DFT results

- K1 Nb1 O6 Sc2 (space group No. 146): DFT (r2SCAN) volume 12.8 Å³ per atom
- Zr2NiIn (space group P4/mmm): optB86b-vdW volume 18.8 Å³ per atom
- As1 In2 N1 (space group No. 156): DFT-PBEsol volume 21.2 Å³ per atom
- Ba1 Cu1 Ir2 (space group No. 160), ε_biax = -3.6% in the (0001) plane: DFT (r2SCAN) volume 21.5 Å³ per atom
- S3 Sn2 Sr1 (space group No. 139): DFT-PBEsol volume 24.8 Å³ per atom
- Ag2 Al2 S1 Se3 (space group No. 5): DFT-PBEsol volume 23.1 Å³ per atom
- BaAuIn (space group P-6m2): DFT (LDA) volume 28.9 Å³ per atom
- Y2Ag3 (space group I4/mmm): hybrid DFT (HSE06) volume 22.7 Å³ per atom
- Ge1 In1 Te2 (space group No. 166), ε_biax = -1.5% in the (0001) plane: hybrid DFT (HSE06) volume 27.7 Å³ per atom
- Pt (space group I4/mmm): EAM (force field) volume 15.6 Å³ per atom [measured: Pt (Fm-3m): volume 15.09 Å³/atom (diffraction)]
- L12 Fe3Ge, [111] axis strained uniaxially by -1%: DFT-PBEsol volume 11.4 Å³ per atom [measured: unstrained Fe3Ge (P63/mmc): volume 12.21 Å³/atom (diffraction)]
- Sc4NbTe4 (space group C2/m): PET-MAD-S 1.6 (machine-learned potential) volume 25.9 Å³ per atom
- TaWGeSi3 (space group P4mm), +0.8% biaxial strain in the (100) plane: DFT (r2SCAN) volume 14.5 Å³ per atom
- Cu2MnSiSe4 (space group I-42m): DFT (r2SCAN) volume 21.7 Å³ per atom
- SnSe (space group P63mc): r2SCAN+rVV10 volume 28.8 Å³ per atom [measured: SnSe (Fm-3m): volume 27.27 Å³/atom (diffraction)]
- Be1 Mg4 S3 Te2 (space group No. 160): DFT-PBEsol volume 24.6 Å³ per atom
- Ba2AlTaO6 (space group Fm-3m): SevenNet-0+D3(BJ) (machine-learned potential) volume 12.8 Å³ per atom
- Ag1 Bi2 Ni1 (space group No. 164): HSEsol volume 21.7 Å³ per atom
- Cs2 F6 P1 Rb1 (space group No. 225): HSE12s+SOC volume 20.3 Å³ per atom
- In2 S1 (space group No. 63), ε_biax = -4.5% in the (001) plane: PET-OMat-S (machine-learned potential) volume 24.2 Å³ per atom
- Te3SeO8 (space group C2), at 2 GPa: r2SCAN+D3(BJ)-ATM volume 13.9 Å³ per atom [measured: Te3SeO8 (P-1) at ambient pressure: volume 14.64 Å³/atom (diffraction)]
- Al5 Ti1 (space group No. 38): PET-OMAD-S (machine-learned potential) volume 16.0 Å³ per atom
- At2 K1 Li1 Se6 (space group No. 146): DFT (r2SCAN) volume 37.7 Å³ per atom
- Ru2 Si2 Yb1 (space group No. 139): DFT (r2SCAN) volume 16.5 Å³ per atom
- Al1 Cu2 Ti1 (space group No. 129): DFT-PBEsol volume 13.4 Å³ per atom [measured: Al1 Cu2 Ti1 (Fm-3m): volume 13.66 Å³/atom (diffraction)]
- KVBr5Cl (space group Imm2): DFT (LDA) volume 28.1 Å³ per atom
- Al4P2AsSb (space group Pmm2), at 1 GPa: GFN1-xTB (tight binding) volume 21.8 Å³ per atom
- Hg1 Pb1 Se2 (space group No. 115): hybrid DFT (HSE06) volume 34.6 Å³ per atom
- Nb2TaMo (space group Fm-3m): DFT (r2SCAN) volume 17.3 Å³ per atom
- Ag1 In1 Pd1 Pt1 (space group No. 139): DFT-PBEsol volume 16.4 Å³ per atom
- MgCdSi2P4 (space group I-4), -1.2% biaxial strain in the (001) plane: PET-MAD-S 1.6 (machine-learned potential) volume 20.9 Å³ per atom
- As1 O6 Sb1 Sc2 (space group No. 160): DFT-PBEsol volume 14.5 Å³ per atom